First-principles data

| formula | space group | case | method | remark | E_vac − E_F [eV] | measured |
|---|---|---|---|---|---|---|
| (110) AlAg2Y surface | #225 | t_film = 7.1 Å | r²SCAN+rVV10 | - | 3.82 | - |
| Co (cobalt metal) | #166 | (0001) face, t_film = 22.6 Å | r2SCAN meta-GGA | - | 4.57 | Co (hcp, P63/mmc): work function = 5.1 eV ((0001) face, 300 K, photoemission) |
| (11-20) BiIr2O6 surface | #162 | t_film = 5.3 Å | r2SCAN meta-GGA | not the ground state | 5.66 | - |
| (110) Sc6N5 surface | #12 | t_film = 13.6 Å | DFT (PBEsol) | - | 2.86 | - |
| Sn2AgRh2 | - | (100)-oriented film, ≈11-Å-thick layer with the outermost Rh substituted by Ir, indices in the ordered crystal's lattice basis | HSE06 hybrid DFT | - | 4.57 | - |
| FeCoNi4 | Pmm2 | (110) surface, 4.0 Å film | HISS | doubtful | 4.17 | - |
| Nb2HfGe | - | (001)-oriented film, ≈8-Å-thick layer with the outermost Nb substituted by Zr, indices in the ordered crystal's lattice basis | HSE12s | - | 4.04 | - |
| (010) Pt2Mg5Ba surface | #71 | t_film = 12.2 Å | v2-sregTM | - | 3.21 | - |
| (101) Zn2Rh2Y surface | #127 | t_film = 11.2 Å | DFT-LDA | - | 3.14 | - |
| VMo4Ir5 | P4/mmm | (101) surface, 10.8 Å film | vdW-DF-cx | - | 4.04 | - |
| (100) Zn2CuAg surface | #119 | t_film = 5.6 Å | HSE06 hybrid DFT | - | 4.29 | - |
| (100) BiHfMg surface | #129 | t_film = 6.5 Å | DFT (PBEsol) | - | 3.94 | - |
| (100) AuTaHf surface | #129 | t_film = 6.9 Å | r2SCAN meta-GGA | - | 3.80 | - |
| TiTaPtAl3 | Amm2 | (110) surface, 8.2 Å film | HISS | - | 4.25 | - |
| (111) L12 Cu3Ag surface | - | t_film = 4.3 Å | HSE06 hybrid DFT | doubtful | 4.68 | - |
| (11-20) GaInAg2Y4 surface | #166 | t_film = 7.7 Å | r²SCAN+D3(BJ)-ATM | - | 3.73 | - |
| (101) RhTa2 surface | #140 | t_film = 11.9 Å | r2SCAN meta-GGA | - | 4.46 | - |
| Ni2SeTe2 | P-1 | (001) surface, 9.9 Å film | BLYP | - | 4.37 | - |
| (010) Sn2Au4La3 surface | #12 | t_film = 9.4 Å | DFT (PBEsol) | - | 3.70 | - |
| (100) InCu5 surface | #65 | t_film = 3.8 Å | DFT (PBEsol) | - | 4.45 | - |
| (101) V3Ti surface | #129 | t_film = 8.7 Å | HSE06 hybrid DFT | - | 3.64 | - |
| (001) Zn2La4O surface | #139 | t_film = 14.6 Å | DFT-LDA | - | 2.33 | - |
| (010) SnAu3Mg2Sr3 surface | #38 | t_film = 13.5 Å | r2SCAN meta-GGA | - | 2.79 | - |
| Pt4Sn | I4/m | (101) surface, 10.2 Å film | DFT (PBEsol) | - | 4.98 | - |
| Ti2As | - | (001) film, about 14 Å thick, with Nb for the outermost Ti | DFT-LDA | - | 3.77 | - |
| In2SeS | - | neutral In vacancy (next to 1 In, 2 S and 1 Se) in a sheet, 32-atom cell | EV93 | doubtful | 5.69 | - |
| (110) NiY2N2 surface | #139 | t_film = 9.7 Å | DFT-LDA | - | 3.18 | - |
| Ga2La3Ge4 | - | (001)-oriented film, ≈8-Å-thick layer with the outermost Ga substituted by In, indices in the ordered crystal's lattice basis | GAM | - | 3.92 | - |
| (100) Sr2TeH2 surface | #139 | t_film = 10.3 Å | r2SCAN meta-GGA | - | 2.92 | - |
| (100) Cu2BSe3 surface | #36 | t_film = 5.5 Å | r2SCAN meta-GGA | - | 5.39 | - |
| Ti2CF2 | - | neutral V_F in a sheet, 45 atoms/cell | HSE06 hybrid DFT | doubtful | 4.41 | - |
| (001) CrThS3 surface | #62 | t_film = 11.7 Å | DFT (PBEsol) | not the ground state | 4.17 | - |